Calculated properties

- α-silicon nitride: PBE a-axis lattice constant 7.809 Å, length of lattice vector c 5.660 Å; vs expt.: a = 7.748 Å (α, X-ray diffraction)
- (111) Rb2SbCl6 surface (Fm-3m, cubic), 17.5 Å thick film: r2SCAN surface energy σ 0.08 J/m^2
- Ga4AsSb3 (R3m, rhombohedral), neutral vacancy on the gallium sublattice (site 3 of 4), 32-atom simulation cell: PBEsol mean density of states in a window of roughly ±0.4 eV centred on EF 0.235 states/eV per atom
- Sn2S3Se (Ima2, orthorhombic), iron-on-tin substitution (next to 5 S and 1 Se), 1/8 substitution: LAK total magnetic moment per cell 2 μB, largest on-site spin moment 2.216 μB
- Mg3La3TlGa2 (P-6, hexagonal): PBE maximum zone-centre phonon frequency ω_max of the modelled cell 230.2 cm⁻¹, ΔE_mix vs. P-62m MgLaTl and P-62m MgLaGa 9.613 meV atom⁻¹
- TiNiSi2 (Pmmn, orthorhombic): PBEsol minimum optical phonon frequency ω_min at the Γ point (imaginary modes negative) 136.4 cm⁻¹
- CuCrSe2 (copper chromium diselenide) (R3m, rhombohedral): LDA mean density of states in a window of roughly ±0.2 eV centred on EF 0.294 states/eV per atom, average Fermi velocity 2.047 10⁵ m/s, largest on-site spin moment 2.774 μB
- MgZnHg2Te4 (I-4): SevenNet-l3i5 (machine-learned potential) bulk modulus B0 36 GPa
- GeSi5N8 (Pm, monoclinic), neutral vacancy on the nitrogen sublattice (site 8 of 8), 28-atom host supercell, chemical potentials taken from the elemental phases: PBE+D3(BJ) (remark: doubtful: it includes the strain energy of another functional's geometry) E_form 3.40 eV
- Bi2S3 (bismuth(III) sulfide) (R-3m, rhombohedral): LDA volume 24.4 Å³ per atom; vs expt.: Bi2S3 (Pnma): volume = 25.36 Å³/atom (diffraction)
- GeSiO4 (C2221), (110) surface, 5.1 Å film: PBE EA 4.33 eV
- HfZrTi2O8 (I-4m2), (100) surface, 3.4 Å film: r2SCAN EA 3.66 eV
- CdZnS2 (R3m, rhombohedral), gallium-on-zinc substitution, 1/7 substitution: PBEsol a-axis lattice constant 3.975 Å, length of lattice vector c 19.55 Å, average distance from the impurity site to the 4 nearest atoms 2.429 Å, relative change in mean atomic volume 1.586 %
- Cs3BiSbBr9 (P3m1, trigonal): MACE-MPA-0 (machine-learned potential) E_f -1.40 eV per atom
- Ba2TiSnO6 (Fm-3m, cubic): PBEsol theoretical band gap 2.99 eV
- InScAl2O6 (Cm, monoclinic): r2SCAN theoretical band gap 3.33 eV
- (100) Ge2Si surface (Imma, orthorhombic), 4.0 Å film with H-terminated surfaces: revPBE IP 4.84 eV
- ZnSnAsSb (R3m, rhombohedral): PET-MAD-S 1.6 (machine-learned potential) volume 28.3 Å³ per atom
- CaF2 (Fm-3m), (110) surface, 9.4 Å film: PET-MAD-S 1.6 (machine-learned potential) surface energy σ 0.76 J/m^2; vs expt.: CaF2 (Fm-3m): surface energy = 0.45 J/m² (298 K)
- MnFeAl2 (P4/mmm): MACE-MPA-0 (machine-learned potential) volume 12.4 Å³ per atom
- naquite (iron monosilicide): PBEsol E_f -0.63 eV per atom; vs expt.: formation enthalpy = -19 kcal/mol (298 K)
- B32 LiCd, mercury-on-cadmium substitution, Hg doping level: 3.12%: PBEsol a-axis lattice constant 6.591 Å, average distance from the impurity site to the 8 nearest atoms 2.849 Å, relative change in mean atomic volume -0.305 %
- BaCoNiAs2 (I-4m2), (100) surface, 4.0 Å film: PBEsol (remark: doubtful: it includes the strain energy of another functional's geometry) surface energy σ 1.00 J/m^2
- GaAl2As3 (Immm, orthorhombic): LDA volume 18.0 Å³ per atom
- (110) SrZn2Ag surface (P4/mmm, tetragonal), 7.3 Å thick film: PBEsol electron work function 3.13 eV
- (10-10) wurtzite silicon carbide surface, 5.4 Å film with H-terminated surfaces: optB88-vdW (remark: doubtful: it includes the strain energy of another functional's geometry) excess energy per unit surface area vs. the bulk and free H2 molecules 0.080 J/m^2
- 3R-Nb2CS2: r2SCAN+D3(BJ) a-axis lattice constant 3.276 Å, length of lattice vector c 25.46 Å, density 5.513 g/cc, average nearest-neighbor distance ⟨dNN⟩ 2.335 Å, mean interlayer d-spacing 8.487 Å; vs expt.: a = 3.274, c = 25.465 Å (diffraction)
- (100) Ru2CoCuAl2 surface (Cmmm, orthorhombic), 4.1 Å thick film: PBE magnetic moment 0.48 μB/atom
- Mg2H2O3 (P-3m1, trigonal): HSE06+D3(BJ) theoretical widest gap in the density of states around EF 5.976 eV, theoretical HOMO-LUMO gap 5.976 eV
- InGaAlSb3 (P3m1), Pb substituting for In, under +1% of biaxial strain in the (0001) plane (on the ordered crystal's own axes), 1 in 4: AM05 (remark: doubtful: it includes the strain energy of another functional's geometry) substitutional energy 0.86 eV
- Bi2Sb2Se3Te3 (C2/m, monoclinic), atomically thin sheet, 2L: PBE+D3(BJ) EA 4.63 eV
- CoNi3Si8 (Pmmm, orthorhombic), neutral cobalt-on-nickel antisite (site 2 of 2), 24-atom simulation cell: r2SCAN mean density of states in a window of roughly ±0.4 eV centred on EF 0.151 states/eV per atom